| Crystal | Space group | System | Method | Atomic volume [Å³/atom] | lab value |
|---|---|---|---|---|---|
| Hf2Ti3MoN6 | P-3m1 | - | DFT (PBEsol) | 10.1 | - |
| Ba4SiGeS4Se4 | Pm | +1.5% uniaxial strain along [010] | r2SCAN+D3(BJ)-ATM | 29.0 | - |
| SnSiGe2 | No. 156 | - | PBEsol+SOC | 25.0 | - |
| ScGa2AlN4 | No. 156 | -1.5% biaxial strain in the (0001) plane | DFT (PBEsol) | 11.6 | - |
| CoIn4 | No. 221 | - | rev-vdW-DF2 | 24.6 | - |
| Y2ZrAs3 | No. 139 | - | MACE-MPA-0 (machine-learned potential) | 23.1 | - |
| blue gold (AuIn2) | - | +0.8% uniaxial strain along [111] | HSE06 hybrid DFT | 23.8 | unstrained AuIn2 (Fm-3m): volume = 22.91 Å³/atom (diffraction) |
| InAlPSb | No. 26 | - | DFT (PBEsol) | 26.9 | - |
| Al2B5N6P | No. 160 | - | DFT (PBEsol) | 8.0 | - |
| AgGaGeSe4 | No. 82 | +1.2% uniaxial strain along [100] | HSE06 hybrid DFT | 25.9 | - |
| Zr2NbC2N | No. 139 | - | BEEF-vdW | 12.3 | - |
| GaAl3Bi4 | No. 115 | - | DFT (PBEsol) | 32.0 | - |